DFT results

With DFT-LDA, we obtain for Cu2CaSnSe3S [Cm] a hole effective mass m_h* harmonically averaged over directions of 0.684 m_e. With HSE06 hybrid DFT, we obtain for Mn2P [P4/nmm] (remark: not the ground state; doubtful) a single-crystal elastic constant C44 of 44.92 GPa and a ν_VRH of 0.220. Calculations on BeZn₄S₅ [I4̄m2, tetragonal] with r2SCAN+D3(BJ) yield a mean electronic dielectric constant ε_∞ of 5.339, a zero-frequency electronic refractive index (directional average) of 2.311 and an extraordinary minus ordinary refractive index of 0.014. With MS-B86bl, we obtain for Ir₂Si [Fm3̄m, cubic] a computed bandgap energy of 0.0 eV. With HISS, we obtain for chalcopyrite magnesium silicon nitride a computed bandgap energy of 5.5 eV. In the lab, MgSiN2 (wurtzite-type superstructure, orthorhombic, Pna21) shows a band gap of 5.6 eV (powder, X-ray absorption and emission spectroscopy). Calculations on Cu₃NCl₂I [Pm, monoclinic] with DFT (PBEsol) yield a total magnetic moment per atom of 0.1 μB/atom. Calculations on Cd₂Mg₃ZnS₆ [Cm, monoclinic] with DFT (PBEsol) yield an isotropic aggregate V_S of 2.375 km/s and a Debye temperature from elastic constants of 281.2 K. Calculations on TiGe [P6₃/mmc, hexagonal] with vdW-DF-C09 yield an enthalpy of formation of -0.5 eV per atom. With PET-OMAD-S+D3(BJ) (machine-learned potential), we obtain for InGa₃Sb₄Se₄ [Cm, monoclinic] an enthalpy of formation of -0.2 eV per atom. Calculations on Rh3AgGa2 [P2/m] with SevenNet-l3i5 (machine-learned potential) yield a compression modulus of 173 GPa. With DFT (PBEsol), we obtain for BaSr5Si2O10 [Fmm2] a lowest optical-branch frequency at the BZ center (negative for an imaginary mode) of 35.87 cm-1, a mean electronic dielectric constant ε_∞ of 3.604 and a zero-frequency electronic refractive index (directional average) of 1.899. With DFT (PBEsol), we obtain for Mg2SeTe [R-3m] a conduction-band effective mass of 0.24 m_e. With r2SCAN meta-GGA, we obtain for Fe₃PdO [Pm3̄m, cubic] (in the unit cell of Fe₃PdN) a computed bandgap energy of 0.0 eV. With DFT (PBEsol), we obtain for CrAu₄ [C2/m, monoclinic] (biaxially strained by +1.5% in the (001) plane) a mean density of states in a window of roughly ±0.4 eV centred on E_F of 0.485 states/eV per atom, a largest normal-mode wavenumber at the simulation cell's Brillouin-zone center of 190.6 cm-1, a largest on-site spin moment of 3.568 μB, an energy relative to the unstrained structure of 3.739 meV/atom and a mean in-plane stress (negative in compression) of 2.510 GPa. Experiment gives unstrained CrAu4 (Au4X structure, I4/m) an ordered moment of 3.2 μB (for Cr, literature magnetic measurement). With DFT (PBEsol), we obtain for AgCd₂InS₄ [I4̄2m, tetragonal] a computed bandgap energy of 0.6 eV. Calculations on RbK₂LuBr₆ [R3, rhombohedral] with HSE06 hybrid DFT yield a computed bandgap energy of 5.7 eV. With BEEF-vdW, we obtain for Mg₅SSe₄ [I4/mmm, tetragonal] (remark: doubtful) a hole effective mass m_h* harmonically averaged over directions of 0.410 m_e. With PET-OMat-S (machine-learned potential), we obtain for Cd₂HgZnS₄ [R3m, rhombohedral] (uniaxial strain ε = +3% along [11̄00]) an energy relative to the unstrained structure of 3.551 meV/atom and a uniaxial stress (+ tensile, − compressive) of 1.548 GPa. With PET-OMat-S (machine-learned potential), we obtain for Ti₂P [P6̄2m, hexagonal] a V/N of 15 Å³/atom. With DFT (PBEsol), we obtain for Cd₃PClI₂ [Pm, monoclinic] a lowest optical-branch frequency at the BZ center (negative for an imaginary mode) of 23.62 cm-1. Calculations on Hf₂AlSi₂ [Immm, orthorhombic] (biaxially strained by -1.6% in the (010) plane) with DFT-LDA yield a mean density of states in a window of roughly ±0.2 eV centred on E_F of 0.395 states/eV per atom. Calculations on CaRu₂GeAs [I4mm, tetragonal] (+1% (100) biaxial strain, out-of-plane dimension fixed) with r2SCAN meta-GGA yield an avg. NN distance r_NN of 2.594 Å, a shortest Ge–neighbor distance in the first coordination shell of 2.427 Å and a longest Ge–neighbour distance in the first coordination sphere of 2.745 Å. Calculations on Ta₂CrMnCo₂ [C2/m, monoclinic] with DFT (PBEsol) yield a mean interatomic distance between manganese and its 6 nearest neighbouring atoms of 2.369 Å and a mean interatomic distance between cobalt and its 6 nearest neighbouring atoms of 2.389 Å. With HSEsol, we obtain for half-Heusler AuCaBi a mean density of states in a window of roughly ±0.4 eV centred on E_F of 0.074 states/eV per atom. With HSE12, we obtain for LaSc₃S₄ [Pm3̄m, cubic] (+1.5% (001) biaxial strain, out-of-plane dimension fixed) a lowest optical-branch frequency at the BZ center (negative for an imaginary mode) of 89.76 cm-1. With PET-MAD-S 1.6 (machine-learned potential), we obtain for BaPH [R3m] (remark: without LO-TO splitting) a maximum zone-center phonon frequency (no LO-TO splitting) of 2157 cm-1. With r2SCAN meta-GGA, we obtain for GaAlN2 [P-4m2] (at 2.5 GPa) a lowest optical-branch frequency at the BZ center (negative for an imaginary mode) of 158.6 cm-1, a Tr(κ_L)/3 at 300 K of 122.0 W/m-K, a κ_L perpendicular to c at 300 K of 142.1 W/m-K, a c-axis component of the lattice thermal conductivity tensor at 300 K of 81.75 W/m-K and a κ_l,avg (300 K, no isotope scattering) of 132.4 W/m-K. Calculations on Ba₂V₃O₉ [P2₁, monoclinic] with HSE06 hybrid DFT yield a V/N of 15 Å³/atom. When it is measured, the volume is 14.70 Å³/atom (diffraction). Calculations on GaAsS₃Se [P1, triclinic] with SevenNet-l3i5 (machine-learned potential) (remark: without LO-TO splitting) yield a maximum zone-center phonon frequency (no LO-TO splitting) of 372 cm-1. Calculations on InGa3AlAs5 [R3m] with DFT (PBEsol) yield an enthalpy of formation of -0.3 eV per atom. Calculations on orthorhombic nickel germanide [Pnma, orthorhombic] (+2% [001] uniaxial strain, lateral dimensions fixed) with r2SCAN meta-GGA (remark: without LO-TO splitting) yield a maximum zone-center phonon frequency (no LO-TO splitting) of 271 cm-1. Calculations on GaAl₃P₃Sb [Cm, monoclinic] with HSE06 hybrid DFT yield a V/N of 22 Å³/atom.